Computed values

According to MACE-MPA-0 (machine-learned potential), Cu6MgO4 (space group P63mc) has an atomic volume of 11.7 A^3/atom. According to PBE, BiAsO4 (space group P-4m2) has an electronic DOS in a window of about ±0.2 eV centered on the Fermi energy of 0.523 states/eV per atom. At the PBE level, Y2HfTiO7 (space group Cm, monoclinic) (-3% isotropic strain within the (010) plane) shows a lattice constant a of 6.616 Å, a b of 9.905 Å, a lattice constant c of 5.284 Å, a density ρ of 5.037 g/cm3, a ⟨d_NN⟩ of 1.950 Å and a shortest bond length from Ti to its first coordination sphere of 1.784 Å. According to PBE, YAlN2 (space group P3m1, trigonal) has a static dielectric constant of 12.7. According to optB88-vdW, PbTiO3 (space group P63/mmc) has an atomic volume of 13.0 A^3/atom. Experiment gives PbTiO3 (P4mm) a volume of 12.66 Å³/atom (90 K, diffraction). According to PW91, rock salt ScP (space group Fm-3m, cubic) has a total DOS at the Fermi energy of 0.126 states/eV per atom. According to PBE, CdS (space group Fm-3m, cubic) (constrained to the MnS lattice) has a calculated smallest valence-to-conduction band gap at the same k-point of 2.848 eV. Measurements on unstrained CdS (hexagonal, P63mc) find a band gap of 2.42 eV. According to PBE, a two-dimensional crystal of Bi2Te3 has a lattice constant a of 4.429 Å, a ⟨d_NN⟩ of 3.124 Å and a z_max − z_min of the atomic positions of 7.572 Å. At the PET-OMat-S (machine-learned potential) level, ZnBC (space group P-6m2, hexagonal) shows a formation enthalpy of 0.27 eV atom⁻¹. According to GW (G₀W₀@PBE), vacancy-ordered double perovskite Cs2PtCl6 (uniaxially strained by +1% along [111]) has a calculated smallest valence-to-conduction band gap at the same k-point of 4.387 eV. In the lab, unstrained Cs2PtCl6 (Fm-3m) shows an optical gap of 2.16 eV (powder). According to PBE, ordered Mg0.5Hg0.5O (space group P3m1, trigonal) (remark: without LO-TO splitting) has a top zone-centre optical mode of 548 cm^-1. At the PBE level, RbTiSSe (space group Pmm2) (on the lattice of KTiSSe) shows a magnetic moment per atom of 0.25 μB/atom. According to PBEsol, BAlN2 (space group P-4m2, tetragonal) (-1.5% isotropic strain within the (001) plane) has a lattice constant a of 2.755 Å, a lattice constant c of 4.176 Å, a density ρ of 3.449 g/cm3, a ⟨d_NN⟩ of 1.681 Å, a shortest bond length from B to its first coordination sphere of 1.627 Å and a maximum first-shell B–neighbour separation r_max of 1.627 Å. At the r2SCAN level, Fe4SiO7 (space group P3) shows a magnetic moment per atom of 0.08 μB/atom. According to PBEsol, ordered Sc0.25Ga0.25Al0.5N (space group P3m1, trigonal) (P3m1 atomic arrangement with 30% mixed pairs) has an atomic volume of 11.6 A^3/atom. According to revPBE+D3, Sn4Ge9Si3 (space group P3m1) (-1.5% uniaxial strain along [0001]) (remark: doubtful: so small a gap may close between the k-points) has a calculated E_g of 0.05 eV. At the LDA level, rock-salt ScAs (space group Fm-3m) (-1% biaxial strain in the (001) plane) shows an atomic volume of 18.9 A^3/atom. In the lab, unstrained ScAs (Fm-3m) shows a volume of 20.39 Å³/atom (diffraction). According to PBE, a sheet of CdI2 has a ⟨d_NN⟩ of 3.031 Å, a z_max − z_min of the atomic positions of 3.438 Å, a lattice constant a of 4.324 Å and a mean distance d_avg of the 6 nearest atoms from the Cd site of 3.031 Å. At the SevenNet-l3i5 (machine-learned potential) level, Ca2TiZrO6 (space group P4/mmm) shows a formation enthalpy of -3.05 eV atom⁻¹. At the HSE06@PBE level, BaCd2P2 (space group P-3m1, trigonal) (-0.8% isotropic strain within the (0001) plane) shows a calculated smallest valence-to-conduction band gap at the same k-point of 1.388 eV. When unstrained BaCd2P2 (P-3m1) is measured, the band gap is 1.51 eV (extrapolated with Varshni's formula, for 0 K, by photoluminescence). At the r2SCAN level, NiZn (space group R-3m, rhombohedral) (initial space group C2/m) (remark: doubtful: it includes the strain energy of another functional's geometry) shows a total energy with respect to the CsCl structure type of 118.0 meV atom⁻¹. According to MACE-MPA-0 (machine-learned potential), Zr2CB (space group P4/mmm, tetragonal) has an elastic constant C44 of 118.2 GPa, a Hill-averaged Poisson ratio of 0.243, a polycrystalline longitudinal sound velocity of 7.892 km s⁻¹, a v_t (polycrystal) of 4.598 km s⁻¹ and a θ_D^el of 629.4 K. According to PBEsol, NiCoAl2 (space group P4/mmm) has a density ρ of 6.196 g/cm3, a ⟨d_NN⟩ of 2.457 Å, a lattice constant a of 2.822 Å, a lattice constant c of 5.776 Å and a mean distance d_avg of the 8 nearest atoms from the Ni site of 2.476 Å. According to PET-OMat-S (machine-learned potential), a two-dimensional crystal of GaS (+2.4% in-plane biaxial strain) has a lowest zone-center optical phonon frequency (negative if imaginary) of 63.93 cm^-1. According to PBEsol, Co3NiB2 (space group Fmm2) (+1.5% uniaxial strain along [010]) has a magnetic moment per atom of 0.45 μB/atom. According to PBEsol, Ba2ZrPbO6 (space group P4/mmm, tetragonal) (-3% isotropic strain within the (001) plane) (remark: doubtful: the gap is so narrow that the bands may be inverted) has a hole effective mass (harmonic mean over directions) of 1.401 m₀. At the LDA level, Na4IrO4 (space group I4/m) shows a magnetic moment per atom of 0.33 μB/atom. At the rVV10 level, InAuSb2 (space group P3m1, trigonal) shows an atomic volume of 33.3 A^3/atom. At the PBEsol level, EuGeN2 (space group P3m1, trigonal) (uniaxially strained by -1.2% along [1-100]) shows an average v_F of 0.948 10⁵ m/s, a max. atomic spin moment m_s of 6.388 Bohr magnetons, a ΔE vs. the undeformed cell of 0.305 meV atom⁻¹ and a uniaxial tensile stress (negative in compression) of -0.571 GPa. According to PET-MAD-S 1.6+D3(BJ) (machine-learned potential), Pb2Cd3S4Se (space group Imm2) has an atomic volume of 29.3 A^3/atom. According to GW (G₀W₀@PBE), diamond cubic Si (space group Fd-3m) has a calculated E_g of 1.09 eV. Measurements on Si (Fd-3m) find a band gap of 1.14 eV (diamond, 298 K). According to AM05, zinc-blende SiGe (space group F-43m) has an atomic volume of 21.7 A^3/atom.